NiMnSc2O6 (P21/c) by r2SCAN+U (remark: without scattering by spins) => lattice thermal conductivity along the a axis at room temperature from the Boltzmann transport equation with r2SCAN+U 5.18 W/m-K, r2SCAN+U phonon thermal conductivity in the b direction at room temperature from the Boltzmann transport equation 5.29 W/m-K, phonon thermal conductivity in the c direction at room temperature from the BTE with r2SCAN+U force constants 4.78 W/m-K, largest principal value of the r2SCAN+U BTE lattice thermal conductivity tensor at room temperature 5.29 W/m-K, κ_l,avg (300 K, isotopically pure, BTE, r²SCAN+U) 5.01 W/m-K
Al₂BiAs (I-42d, tetragonal) by Boltzmann equation in r2SCAN+rVV10 => ratio of coherence conductivity κ_c to total lattice thermal conductivity κ_L at room temperature (BTE with the r2SCAN functional) 0.53 %, ratio of maximum to minimum directional lattice thermal conductivity at room temperature from the Boltzmann transport equation with the r2SCAN functional 1.18, smallest principal value of the lattice thermal conductivity tensor at room temperature from the Boltzmann transport equation with r²SCAN 17.18 W/m-K, mean phonon Γ/ω at room temperature (r2SCAN BTE) 0.35 %, orientation-averaged phonon thermal conductivity at room temperature from r²SCAN Boltzmann transport calculations 19.30 W/m-K
CaCu₂S₂ (P-3m1, trigonal) by Boltzmann equation in r2SCAN => mean phonon Γ/ω at room temperature (r2SCAN BTE) 9.15 %
HfSiO₄ (hafnium silicate) (I4₁/amd, tetragonal) by r2SCAN, quasi-harmonic to first order => average linear CTE at room temperature (r2SCAN) 2.8 ppm/K, mean linear CTE (300–1000 K, r2SCAN) 3.9 ppm/K, r2SCAN-calculated mean Grüneisen constant at room temperature 0.76, r2SCAN thermal pressure coefficient at room temperature 1.95 MPa/K, coefficient of thermal expansion α_a in the a direction at room temperature calculated with r2SCAN 2.1 ppm/K, linear thermal expansion coefficient along the b axis at room temperature (r2SCAN) 2.1 ppm/K [experimental value: linear thermal expansion coefficient = 2.77 10⁻⁶/K (polycrystal, 298 K, high-temperature XRD), linear thermal expansion coefficient = 3.1 10⁻⁶/K (in the basal plane, 293 to 1293 K)]
PbIn2O5 (Cmcm) by DFT (r2SCAN) => formation energy per atom -1.48 eV atom⁻¹
CsTaS3 (P63mc) by r2SCAN+rVV10 => formation energy per atom -1.36 eV atom⁻¹
ordered HgSe₀.₅S₀.₅ (P3₂21, trigonal) by r2SCAN with the gap of HSE06, with independent particles => k (film, λ = 365 nm) 0.68, film n at 365 nm 3.97
Mg₃TeO₆ (magnesium orthotellurate) (R-3, rhombohedral) by DFT (r2SCAN) => optical permittivity ε_opt 3.12, lowest zone-center optical phonon frequency 152 1/cm, highest zone-centre phonon wavenumber with the longitudinal-optical (LO) correction 802 1/cm
BiTiNbO₆ (Pna2₁, orthorhombic) by r2SCAN+rVV10 => net magnetization 0.00 Bohr magnetons per atom
Mg3Hg2Se5 (I-4m2) by DFT (r2SCAN) => net magnetization 0.00 Bohr magnetons per atom
Ba₃CaPd (Cm, monoclinic) by DFT (LDA) => incompressibility 15 GPa
BaCa₂(AsO₄)₂ (R-3m, rhombohedral) by hybrid DFT (HSE06) (remark: without LO-TO splitting) => highest phonon wavenumber at q = 0 (without LO–TO splitting) 863 1/cm
AlGeTe (R-3m, rhombohedral) by G0W0 with spin-orbit coupling => computed band-gap energy 1.32 eV
MgHg₂CdTe₄ (I-42m, tetragonal), temperature: 300 by hybrid DFT (HSE06) => κ_L along the highest-κ_L direction (BTE, HSE06, 300 K) 1.36 W/m-K, isotropic average of κ_l at room temperature in the absence of isotopic disorder (HSE06 Boltzmann transport calculation) 1.26 W/m-K, four-phonon scattering fraction for heat-carrying phonons at room temperature (BTE, HSE06) 28.7 %, MFP below which phonons contribute 50% of κ_lat at room temperature (HSE06, BTE) 55.3 nm, a-axis lattice thermal conductivity at room temperature (BTE, HSE06) 1.36 W/m-K, BTE-calculated LTC along the b axis at room temperature using HSE06 1.36 W/m-K
InGaSe₃ (P6₁, hexagonal) by r2SCAN+rVV10 => computed Kane energy parameter of the lowest vertical band-to-band transition 1.98 eV
SrZr(BO3)2 (R-3) by DFT (r2SCAN) => incompressibility 110 GPa